S [P3₂21, no. 154]
functional: HSE06@PBE
calculated VBM–CBM gap: 3.5 eV
lab value: S (Fddd): band gap = 2.6 eV (300 K)

ZrGeTe4 [Cmc21], +0.75% shear strain between [100] and [001]
functional: GLLB-SC
calculated VBM–CBM gap: 0.6 eV
lab value: unstrained ZrGeTe4 (Cmc21): band gap = 0.5 eV (photoresponse onset)

GaInO₃ [R3c, no. 161]
functional: HSE06@PBE
calculated VBM–CBM gap: 2.9 eV
lab value: GaInO3 (β-Ga2O3 type, C2/m): band gap = 3.3 eV (approximate)

TiCaO₃ [Pm-3m, no. 221], lattice parameters set to PbTiO₃ values
functional: GW (G₀W₀@LDA)
calculated VBM–CBM gap: 3.4 eV
lab value: unstrained TiCaO3 (perovskite, Pnma): band gap = 3.5 eV (approximate)

AuLi [Pm-3m, no. 221], lattice parameters set to LiHg values
functional: PBE
calculated VBM–CBM gap: 0.0 eV

HgZn4S3Se2 [R3m]
functional: HSE06
calculated VBM–CBM gap: 1.9 eV

SrTiO3 [P63/mmc]
functional: HSE06
calculated VBM–CBM gap: 3.2 eV
lab value: SrTiO3 (Pm-3m): band gap = 3.2 eV (powder, photoelectrochemical photocurrent spectrum)

BaHI [P4/nmm, no. 129], [100]–[001] shear strain: +3.38%
functional: GW (G₀W₀@LDA)
calculated VBM–CBM gap: 3.8 eV

Gd₂O₂Te [I4/mmm, no. 139]
functional: PBE
calculated VBM–CBM gap: 1.1 eV

Si2N2O [Cmc21], +2.4% biaxial strain in the (010) plane
functional: PBE0@PBE
calculated VBM–CBM gap: 6.8 eV

ReMoS₃Se, two-dimensional structure, uniaxially strained by +1.5% along a shortest lattice vector, transverse dimensions unchanged
functional: PBEsol
calculated VBM–CBM gap: 0.0 eV

H₂CdO₂ [P-3m1, no. 164]
functional: PBEsol+D3(BJ)
calculated VBM–CBM gap: 1.5 eV
lab value: H2CdO2 (P-3m1): band gap = 4.45 eV (nanostructure, 40 nm, optical absorption)

cubic ZrO2 [Fm-3m], at 6 GPa
functional: r2SCAN
calculated VBM–CBM gap: 3.9 eV
lab value: ZrO2 (cubic fluorite, Fm-3m) at ambient pressure: band gap = 5.8 eV (indirect)

WNbCN [P-6m2], on the lattice of HfNbCN
functional: PBE
calculated VBM–CBM gap: 0.0 eV

zinc blende InP [F-43m, no. 216], +2% biaxial strain in (001), no Poisson relaxation
functional: RPBE
calculated VBM–CBM gap: 0.5 eV
lab value: unstrained InP (cubic (-43m), F-43m): band gap = 1.35 eV

CdZnSSe [R3m], -1% biaxial strain in the (0001) plane
functional: HSE06@PBE
calculated VBM–CBM gap: 1.5 eV
lab value: Cd0.5Zn0.5S0.5Se0.5 (wurtzite, P63mc): band gap = 2.45 eV (film, 300 K, optical transmission)